DFT results

- GaBP₂ (P3m1): PBE+D3(BJ) (remark: without LO-TO splitting) top zone-centre optical mode 712 cm-1
- PbGe₃ (P-4m2): SevenNet-l3i5 (machine-learned potential) mean atomic volume 28.3 Å^3/atom
- MnCo (P4/mmm), under biaxial strain of -3% in the (110) plane: DFT-PBEsol out-of-plane strain ε⊥ for the (110) orientation 2.994 %
- ordered Mg₀.₅Zn₀.₅O (R-3m), uniaxially strained by +1% along [0001]: DFT (LDA) mean electronic dielectric constant ε∞ 4.176, n∞ (orientational average) 2.044, optical birefringence (extraordinary minus ordinary) -0.030
- SnO₂ (tin(IV) oxide) (P6₃/mmc): PW91 mean atomic volume 30.6 Å^3/atom [experimental value: SnO2 (P42/mnm): volume = 11.92 Å³/atom (diffraction)]
- diamond (carbon): DFT-PBEsol calculated minimum direct band gap 5.602 eV [experimental value: smallest direct gap = 7.3 eV (ultraviolet reflectance with Kramers-Kronig analysis)]
- ordered Si₀.₅Ge₀.₅ (P-6m2), uniaxially strained by -0.8% along [11-20]: PET-OMat-S (machine-learned potential) (remark: without LO-TO splitting) top zone-centre optical mode 479 cm-1 [experimental value: Si0.5Ge0.5 (diamond-type random alloy, Fd-3m): highest zone-centre phonon = 490 cm⁻¹ (film, 300 K, Raman scattering)]
- VTiSi (F-43m): DFT-PBEsol mean atomic volume 17.4 Å^3/atom